At the SevenNet-l3i5 (machine-learned potential) level, Pb2ZnReO6 (Fm-3m, no. 225) shows a ΔEf of -1.30 eV per atom.
According to RPBE, Ca3SSe2 (P3m1, no. 156) (remark: doubtful: it includes the strain energy of another functional's geometry) has a ΔEf of -1.91 eV per atom.
According to DFT (LDA), HgZnGaSb2 (P2/m, no. 10) has a ΔEf of 0.17 eV per atom.
According to SevenNet-0 (machine-learned potential), stannite Cu2MnSnS4 (I-42m, no. 121) has a ΔEf of -0.43 eV per atom.
According to PET-OMat-S (machine-learned potential), Sn2GeSi (Pm) has a ΔEf of 0.10 eV per atom.
At the SevenNet-l3i5 (machine-learned potential) level, BaMg2Bi2 (P-3m1) shows a ΔEf of -0.61 eV per atom.
According to SevenNet-0+D3(BJ) (machine-learned potential), Bi4Sb2Te5Se (P3m1) has a ΔEf of -0.22 eV per atom.
According to WC, Zn2VGe2 (Imm2, no. 44) (remark: doubtful: it includes the strain energy of another functional's geometry) has a ΔEf of 0.11 eV per atom.
According to DFT (PBE), Cs2BaSi4 (Ima2, no. 46) has a ΔEf of -0.12 eV per atom.
According to MACE-MPA-0 (machine-learned potential), PrPd2Sb2 (I4/mmm) has a ΔEf of -0.80 eV per atom.
According to rVV10, WTiS2Te2 (P-6m2) has a ΔEf of -0.58 eV per atom.
According to DFT (LDA), cubic antiperovskite Ni3ZnN has a ΔEf of -0.32 eV per atom.
At the DFT (PBEsol) level, Hf2BO (R-3m, no. 166) shows a ΔEf of -1.63 eV per atom.
According to DFT (PBEsol), K2PtI6 (Fm-3m) has a ΔEf of -0.95 eV per atom.
According to DFT (r2SCAN), Ge3S2Se (P-3m1, no. 164) (remark: doubtful: it includes the strain energy of another functional's geometry) has a ΔEf of -0.14 eV per atom.
According to DFT (LDA), HgFe2S4 (Fd-3m, no. 227) (remark: doubtful: it includes the strain energy of another functional's geometry) has a ΔEf of -0.51 eV per atom.
At the PET-OMat-S (machine-learned potential) level, Sc2Ga2AlN5 (I4mm, no. 107) shows a ΔEf of -1.00 eV per atom.
At the r2SCAN+rVV10 level, MoReTe4 (P-6m2, no. 187) (remark: doubtful: it includes the strain energy of another functional's geometry) shows a ΔEf of -0.05 eV per atom.
According to MACE-MPA-0 (machine-learned potential), YAg2 (P6/mmm, no. 191) has a ΔEf of -0.28 eV per atom. In the lab, YAg2 (I4/mmm) shows a formation enthalpy of -0.2757 eV/atom (high-temperature direct synthesis calorimetry).
At the DFT (PBE) level, WSnSe4 (P-6m2) (remark: doubtful: it includes the strain energy of another functional's geometry) shows a ΔEf of -0.19 eV per atom.
At the PET-OMat-S (machine-learned potential) level, LaGe (Pnma, no. 62) shows a ΔEf of -0.85 eV per atom.
According to PET-MAD-S 1.6 (machine-learned potential), alpha-RuP4 has a ΔEf of -0.51 eV per atom.
According to DFT (PBEsol), Ge3Hf2SnO9 (P3m1, no. 156) has a ΔEf of -2.20 eV per atom.
At the PBE+rVV10L level, ZrTaSi2 (Pmc21, no. 26) (remark: doubtful: it includes the strain energy of another functional's geometry) shows a ΔEf of -0.68 eV per atom.
According to rVV10, OsIrS4 (P2/m, no. 10) has a ΔEf of -0.28 eV per atom.
According to DFT (PBEsol), BaPb3Al2Ta2O12 (I4mm, no. 107) has a ΔEf of -2.48 eV per atom.
At the DFT (PBE) level, HgMgSeTe (R3m, no. 160) shows a ΔEf of -0.62 eV per atom.
According to DFT (PBE), Si4Ge5C (R3m) (remark: doubtful: it includes the strain energy of another functional's geometry) has a ΔEf of 0.27 eV per atom.
At the DFT (PBEsol) level, BiAsO4 (I41/a) shows a ΔEf of -1.39 eV per atom. In the lab, BiAsO4 (phase not stated) shows a formation enthalpy of -795.21 kJ/mol (298.15 K).
At the PET-OMat-S (machine-learned potential) level, ZrTa2IrCo8 (Cm, no. 8) shows a ΔEf of -0.27 eV per atom.
At the SevenNet-l3i5 (machine-learned potential) level, KLiCrCl6 (F-43m) shows a ΔEf of -1.31 eV per atom.
At the DFT (PBEsol) level, TiTa (P3m1, no. 156) shows a ΔEf of 0.16 eV per atom.